Simulation summary

Q: What does r²SCAN give for AgPSe (Pnma) (+1.6% (001) biaxial strain)?
A: The longest P bond length in the first coordination shell is 2.404 angstrom and the out-of-plane strain ε⊥ for the (001) orientation is -1.747 %.

Task: estimate the HSE result for Co₂PdPt (P4/mmm) (uniaxially strained by +1% along [001]).
Answer: calculated electronic band gap 0.0 eV

Q: What does r²SCAN give for CoRuSc₄ (I422) (pressure: 2 GPa)?
A: The volume is 19 A^3/atom.

Q: What does LAK give for CoPt (P3̄m1)?
A: The mean density of states in a window of roughly ±0.2 eV centred on EF is 0.679 states/eV per atom, the mean Fermi speed is 4.823 10⁵ m/s, the spin polarization around the Fermi energy is -47.22 % and the highest spin magnetic moment among all atomic sites is 2.150 μ_B.
When CoPt (P4/mmm) is measured, the ordered moment is 1.7 μB (powder, for Co, neutron diffraction).